At the SevenNet-0 (machine-learned potential) level, MgZrIrIn in F-43m shows a longitudinal speed of sound in a polycrystal of 4.055 km/s, a transverse speed of sound in a polycrystal of 1.161 km/s and an elastic Debye temperature of 148.8 K.
According to HSE06+D3, orthorhombic selenium trioxide in Cmcm has a lattice constant a of 5.783 Å, a lattice constant b of 10.28 Å, a lattice constant c of 5.669 Å, a density of 2.502 g/cm³, a mean distance to the nearest neighbour of 1.591 Å and a shortest distance from Se to its first shell of neighbours of 1.585 Å. In experiments on SeO3 (P-421c), the density is 3.44 g/cm³.
At the SevenNet-l3i5 (machine-learned potential) level, scheelite-type scandium vanadate (-1% biaxial strain in the (001) plane) shows an energy relative to the unstrained cell of 2.124 meV/atom and a mean in-plane stress, positive in tension of -3.184 GPa.
According to MS-PBEl, C14 Co2Ta in P6_3/mmc has a density of states within about 0.4 eV of the Fermi level of 1.298 states/eV per atom.
According to r2SCAN+D3(BJ), ZrSe3 in Cmcm (-1% biaxial strain in the (010) plane) has a volume of 24.0 Å³ per atom. In experiments on unstrained ZrSe3 (P21/m), the volume is 23.74 Å³/atom (diffraction).
According to N12, rhombohedral AlBGa3N5 in R3m has a volume of 9.9 Å³ per atom.
According to DFT-HSE06, rhombohedral LaRbS2 in R-3m has a lattice constant a of 4.303 Å, a lattice constant c of 23.01 Å, a density of 3.894 g/cm³ and a mean distance to the nearest neighbour of 3.033 Å. In the lab, it shows a = 4.292, c = 22.89 Å (α-NaFeO2 type, X-ray diffraction).
According to MGGAC, tetragonal In4La3Y in P4/mmm has a computed band gap of 0.00 eV.
According to DFT (LDA), orthorhombic CoPdRuV in Pmmm has a computed band gap of 0.00 eV.
At the LDA (VWN) level, orthorhombic CoSiTi in Pnma shows a computed band gap of 0.00 eV.
At the AM05 level, Ta5VRhNi in Pmm2 shows a density of states within about 0.2 eV of the Fermi level of 0.767 states/eV per atom.
According to HSEsol, trigonal Hg3Mg3SSe5 in P3m1 has a computed smallest direct gap of 0.739 eV.
At the MACE-MPA-0+D3(BJ) (machine-learned potential) level, triclinic CdGePSb in P1 (P1 order with 58% unlike pairs) shows a transverse speed of sound in a polycrystal of 1.581 km/s and an elastic Debye temperature of 179.1 K.
At the HSE12s+SOC level, orthorhombic RuSb4 in C222_1 shows an electron effective mass of 0.44 electron masses.
According to DFT-PBEsol, NaLiTa2O6 in R3 (R3 order with 23% unlike pairs) has an energy relative to the R3 order with 100% unlike pairs of 197.3 meV/atom.
According to PET-OMAD-S (machine-learned potential), NbPt3 in Pmmn (-1% biaxial strain in the (001) plane) has an energy relative to the unstrained cell of 4.521 meV/atom and a mean in-plane stress, positive in tension of -4.885 GPa.
At the DFT (LDA) level, PF3 in Ama2 shows a computed smallest direct gap of 5.700 eV.
According to DFT-HSE06, LaZnP in P63/mmc (remark: doubtful) has a density of states within about 0.2 eV of the Fermi level of 0.164 states/eV per atom.
According to r2SCAN+D3(BJ), trigonal S7SeSn2Ta2 in P3m1 (at 2 GPa) has a change in volume of -4.864 %.
At the DFT-r2SCAN level, tetragonal AlO6Pb2Ta in P4/mmm (P4/mmm order with 67% unlike pairs) shows an energy relative to the Fm-3m order of 41.93 meV/atom.
According to DFT-r2SCAN, tetragonal AuRuTa4 in P4/mmm has a density of 16.34 g/cm³, a mean distance to the nearest neighbour of 2.823 Å, a lattice constant a of 2.951 Å, a lattice constant c of 11.93 Å and a mean distance from the Ta site to its first shell of neighbours of 2.949 Å.
According to rSCAN, cubic H6Mg2Ru in Fm-3m (-1% uniaxial strain along [111]) has a computed smallest direct gap of 3.489 eV.
According to DFT-PBEsol, tetragonal BGeNi4 in P4/mmm (on the lattice of Ni4BSi) has a computed band gap of 0.00 eV.
At the DFT-HSE06 level, rhombohedral magnesium cyanamide in R-3m (-3% uniaxial strain along [0001]) shows a computed band gap of 5.42 eV.
According to DFT-r2SCAN, orthorhombic CoRh3Sc2Sn2 in Fmmm (+3% uniaxial strain along [100]) has a lattice constant a of 7.203 Å, a lattice constant b of 8.421 Å, a lattice constant c of 8.564 Å, a density of 8.885 g/cm³, a mean distance to the nearest neighbour of 2.770 Å and a shortest distance from Rh to its first shell of neighbours of 2.770 Å.
At the MGGAC level, tetragonal RhSn2 in I4/mcm (+2% biaxial strain in the (110) plane, other dimensions held) shows a density of states within about 0.2 eV of the Fermi level of 0.404 states/eV per atom.
At the PBEsol+D3 level, rhombohedral CdIn4P4S in R3m shows an electron effective mass of 0.06 electron masses.
According to rVV10, C10H10Cl4N2Pt in C2/m (at 6 GPa) (remark: without LO-TO splitting) has a highest zone-center phonon of 3198 cm⁻¹.
According to DFT-HSE06, orthorhombic PbSSe3Zn3 in Pmm2 has a lattice constant a of 4.056 Å, a lattice constant b of 8.849 Å, a lattice constant c of 5.703 Å, a density of 5.453 g/cm³, a mean distance to the nearest neighbour of 2.503 Å and a shortest distance from Zn to its first shell of neighbours of 2.403 Å.
According to DFT-r2SCAN, Pt2Pd3Cu in P4/mmm (+1.6% uniaxial strain along [100]) has a volume of 14.5 Å³ per atom.
According to DFT (LDA), monoclinic CoPd2Si4Ti in Pm (remark: doubtful: it includes the strain energy of another functional's geometry) has a formation energy of -0.55 eV per atom.
At the TM level, AgAlS2 in Pna21 (remark: doubtful: it includes the strain energy of another functional's geometry) shows a formation energy of -0.73 eV per atom.